DFT-r2SCAN predicts that NaMgMn$_{2}$Se$_{4}$ (space group I$\bar{4}$) has a volume of 26.7 Å³/atom.
r2SCAN+U predicts that chromium(III) tantalate (space group P2$_{1}$/c) has a density of 7.52 g/cm³.
DFT-HSE06 gives RbBiTe$_{2}$ (space group R$\bar{3}$m) a calculated band gap of 1.55 eV.
r2SCAN+rVV10 gives K$_{2}$LiLuF$_{6}$ (space group Fm$\bar{3}$m) a volume of 14.0 Å³/atom.
r2SCAN+rVV10 predicts that Li$_{2}$FeN$_{2}$ (space group Ibam) has a bulk modulus of 87 GPa.
r2SCAN+rVV10 predicts that CsMoI$_{4}$ (space group C2/m) has a largest atomic moment of 2.35 μB and a magnetisation of 0.14 T.
r2SCAN+rVV10 predicts that Li$_{3}$Cr$_{2}$MoO$_{6}$ (space group C2/m) (remark: the magnetic order is undecided) has a net moment of 0.00 μB/atom.
r2SCAN+U gives Na$_{6}$Ni$_{5}$Mn$_{6}$O$_{21}$(O$_{2}$) (space group P1) a volume of 11.3 Å³/atom.
DFT-r2SCAN gives Cs$_{2}$CN$_{2}$ (space group C2/m) an energy of formation of -0.56 eV/atom.
DFT-r2SCAN predicts that CsEuF$_{3}$ (space group Pnma) (remark: the magnetic order is undecided) has a largest atomic moment of 6.73 μB, a magnetisation of 0.76 T, a size of the spin polarisation at Fermi level of 97 % and a lead of parallel spins over the best other order of 1 meV per magnetic atom.
DFT-HSE06 gives YMg$_{2}$F$_{7}$ (space group P$\bar{3}$1m) a calculated least direct gap of 8.33 eV.
DFT-r2SCAN gives ScMn$_{3}$Co$_{8}$Si$_{4}$ (space group Pm$\bar{3}$m) a density of 7.32 g/cm³, an energy above competing phases of 24 meV/atom, a cohesive energy of 4.88 eV/atom and a states at Fermi level of 0.24 per eV per atom.
r2SCAN+rVV10 predicts that CsBrCl (space group I4/mmm) has a volume of 39.7 Å³/atom.
DFT-PBE predicts that Cs$_{6}$Cu$_{2}$F$_{9}$ (space group Cm) has a volume of 26.0 Å³/atom.
r2SCAN+U+rVV10 gives MnClF (space group Pmn2$_{1}$) a largest atomic moment of 4.25 μB, a magnetisation of 0.00 T and a lead of parallel spins over the best other order of -17 meV per magnetic atom.
DFT-r2SCAN gives U$_{2}$W$_{2}$C$_{3}$ (space group C2/m) a net moment of 0.00 μB/atom.
DFT-HSE06 gives ZnMoTeO6 (space group P21212) a calculated band gap of 4.20 eV.
r2SCAN+U gives Rb3Mn2Pd2F12 (space group Cm) a net moment of 0.47 μB/atom.
DFT-r2SCAN gives Sc$_{3}$Zr$_{3}$N$_{2}$S$_{4}$ (space group P3m1) a bulk modulus of 152 GPa.
DFT-r2SCAN gives PbSe (space group P4/nmm) a volume of 29.5 Å³/atom. In experiments on PbSe (Fm-3m), the volume is 28.67 Å³/atom (298 K, diffraction).
DFT-r2SCAN predicts that Ca2Bi2O7 (space group Fd-3m) has a density of 6.50 g/cm³, an energy above competing phases of 20 meV/atom, a cohesive energy of 4.44 eV/atom and a states at Fermi level of 0.23 per eV per atom.
DFT-PBE gives ZrCoSi (space group Pnma) a net moment of 0.00 μB/atom.
DFT-r2SCAN gives Ba$_{2}$ReTcO$_{6}$ (space group P4/mmm) a volume of 13.2 Å³/atom.
r2SCAN+U predicts that NiFeReO$_{6}$ (space group P4$_{2}$nm) has a volume of 10.6 Å³/atom.
DFT-r2SCAN predicts that copper aluminum selenide (space group Pna2$_{1}$) has a volume of 21.6 Å³/atom. When CuAlSe2 (I-42d) is measured, the volume is 21.54 Å³/atom (diffraction).
DFT-PBE predicts that B2 iron monosilicide has a density of 6.64 g/cm³, an energy above competing phases of 27 meV/atom, a cohesive energy of 5.22 eV/atom and a states at Fermi level of 0.18 per eV per atom. As measured, FeSi (P213) has a density of 6.16 g/cm³ (X-ray).
DFT-r2SCAN gives La$_{2}$CuAlO$_{6}$ (space group R$\bar{3}$) a calculated least direct gap of 1.20 eV.
r2SCAN+rVV10 predicts that RbSnF$_{3}$ (space group R3m) has a net moment of 0.00 μB/atom.
DFT-r2SCAN predicts that IrSbP (space group P2$_{1}$2$_{1}$2) has a density of 10.22 g/cm³, an energy above competing phases of 62 meV/atom and a cohesive energy of 4.93 eV/atom.
r2SCAN+D4 predicts that alpha-cuprous tetrachloroaluminate has a volume of 23.8 Å³/atom. Experimentally, CuAlCl4 (Pna21) has a volume of 25.06 Å³/atom (293 K, diffraction).
r2SCAN+rVV10 predicts that MoHg$_{2}$P$_{2}$S$_{2}$ (space group P3m1) has a density of 7.04 g/cm³, an energy above competing phases of 33 meV/atom, a cohesive energy of 3.36 eV/atom and a states at Fermi level of 0.00 per eV per atom.
r2SCAN+U gives Li$_{2}$Ni$_{2}$TiO$_{5}$ (space group Cm) an energy of formation of -2.16 eV/atom.